DFT results

NaLi$_2$BN$_2$ [I4/mmm, #139] by DFT (PBEsol) (remark: doubtful: two programs disagree under PBEsol) => lowest optical phonon at the zone centre (negative if imaginary) 78.95 cm⁻¹
zinc-blende GaSb [F$\bar{4}$3m, #216], shear strain of +4.5% between the [110] and [001] directions by vdW-DF2 (remark: without LO-TO splitting) => highest zone-center phonon frequency 188 cm-1; vs expt.: unstrained GaSb (zinc blende, F-43m): highest zone-centre phonon 225.6 cm⁻¹ (Raman scattering)
ordered Al$_{0.5}$Ga$_{0.5}$N [R3m, #160], ε$_{biax}$ = +1.6% in the (0001) plane by r2SCAN meta-GGA => lowest optical phonon at the zone centre (negative if imaginary) 119.0 cm⁻¹, mean electronic relative permittivity 4.884, long-wavelength refractive index (mean over directions) 2.210, birefringence (extraordinary less ordinary index) -0.033; vs expt.: Al0.5Ga0.5N (alloy, P63mc): electronic permittivity 4.4 (film, in the basal plane, infrared ellipsometry)
In2TaNbO8 [P2], +1.5% biaxial strain in the (010) plane by r2SCAN meta-GGA => lowest optical phonon at the zone centre (negative if imaginary) 111.4 cm⁻¹, mean electronic relative permittivity 4.704, long-wavelength refractive index (mean over directions) 2.169